{"compound": "GaAlN2", "space_group": "P3m1, trigonal", "system": "-1.5% [0001] uniaxial strain", "method": "PET-OMat-S (machine-learned potential)", "volume [Å³ per atom]": 11.1}
{"compound": "FeCoPtNi", "space_group": "Pmmm", "system": "+1% uniaxial strain along [010]", "method": "PBE", "remark": "doubtful", "mean Fermi velocity [10⁵ m/s]": 3.550}
{"compound": "CdSiN2", "space_group": "R3m", "method": "MACE-MPA-0+D3(BJ) (machine-learned potential)", "energy of formation [eV per atom]": -0.27}
{"compound": "InBNAs", "space_group": "R3m, rhombohedral", "method": "PET-MAD-S 1.6 (machine-learned potential)", "volume [Å³ per atom]": 14.8}
{"compound": "L10 FeNi", "system": "biaxially strained by +1% in the (001) plane", "experiment": "unstrained FeNi (P4/mmm): volume 11.49 Å³/atom (diffraction)", "method": "PET-OMat-S (machine-learned potential)", "volume [Å³ per atom]": 11.3}
{"compound": "spinel CdGa2O4", "space_group": "Fd-3m", "method": "PBEsol", "mean electron mass [electron masses]": 0.19}
{"compound": "TaReS2Te2", "space_group": "P3m1, trigonal", "method": "PBE+D3(BJ)", "volume [Å³ per atom]": 20.8}
{"compound": "MoCrTe6", "space_group": "Fm-3m", "method": "LDA", "net moment [μB per atom]": 0.26}
{"compound": "RbAu", "space_group": "Pm-3m", "experiment": "volume 34.41 Å³/atom (293 K, diffraction)", "method": "PET-OMAD-S (machine-learned potential)", "volume [Å³ per atom]": 32.8}
{"compound": "Ba2ZrTiO6", "space_group": "P4mm", "system": "+3% biaxial strain in the (001) plane, other dimensions held", "method": "PET-MAD-S 1.6 (machine-learned potential)", "energy relative to the unstrained cell [meV/atom]": 26.94, "mean in-plane stress, positive in tension [GPa]": 9.595}
{"compound": "Sr4Bi3", "space_group": "I-43d, cubic", "system": "+3.6% shear, axes [110] and [001]", "method": "PBE", "energy relative to the unstrained cell [meV/atom]": 1.399, "shear stress [GPa]": 0.360}
{"compound": "YbIn2Sb2", "space_group": "P-3m1, trigonal", "method": "r2SCAN", "volume [Å³ per atom]": 31.1}
{"compound": "Co2PtNi9", "space_group": "P4/mmm, tetragonal", "method": "RPBE", "net moment [μB per atom]": 0.79}
{"compound": "Pb2GeS3", "space_group": "P-3m1", "method": "AM05", "remark": "doubtful: it includes the strain energy of another functional's geometry", "energy of formation [eV per atom]": -0.45}
{"compound": "Ti3Pt3Ge2Si", "space_group": "C2221, orthorhombic", "method": "PBEsol", "volume [Å³ per atom]": 17.2}
{"compound": "AlB2-type TaB2", "space_group": "P6/mmm", "experiment": "volume 8.98 Å³/atom (diffraction)", "method": "PBE", "volume [Å³ per atom]": 9.2}
{"compound": "CuO", "space_group": "P4/nmm, tetragonal", "experiment": "CuO (C2/c): formation enthalpy -155 kJ/mol (298 K, rounded value given as exercise data)", "method": "rev-vdW-DF2", "energy of formation [eV per atom]": -0.55}
{"compound": "SnZnS2", "space_group": "P-6m2, hexagonal", "method": "HSE06@PBE", "calculated band gap [eV]": 1.96}
{"compound": "NbMn2Al", "space_group": "Fm-3m, cubic", "method": "LAK", "density of states within about 0.2 eV of the Fermi level [states/eV per atom]": 0.585, "mean Fermi velocity [10⁵ m/s]": 4.200, "spin polarisation near the Fermi level [%]": -2.39, "largest spin moment on one atom [μB]": 3.630}
{"compound": "MgAl2CSi", "space_group": "P3m1, trigonal", "system": "at p = 3 GPa", "method": "PBEsol", "volume [Å³ per atom]": 14.6}
{"compound": "YSi2", "space_group": "P6/mmm", "method": "PET-MAD-S 1.6 (machine-learned potential)", "elastic constant C44 [GPa]": 42.79, "Poisson's ratio (Hill average)": 0.340, "longitudinal speed of sound in a polycrystal [km/s]": 5.362, "transverse speed of sound in a polycrystal [km/s]": 2.641, "elastic Debye temperature [K]": 329.8}
{"compound": "LuYAl2O6", "space_group": "P4/mmm, tetragonal", "system": "at p = 6 GPa", "method": "AM05", "hole mass (harmonic mean over directions) [m_e]": 0.709}
{"compound": "SiGe5N8", "space_group": "Pm", "system": "-0.75% biaxial strain in the (001) plane", "method": "r2SCAN", "calculated smallest direct gap [eV]": 3.086}
{"compound": "In6TeSSe4", "space_group": "Cm, monoclinic", "system": "biaxially strained by -1.2% in the (001) plane", "method": "PBE+D3(BJ)", "calculated band gap [eV]": 0.83}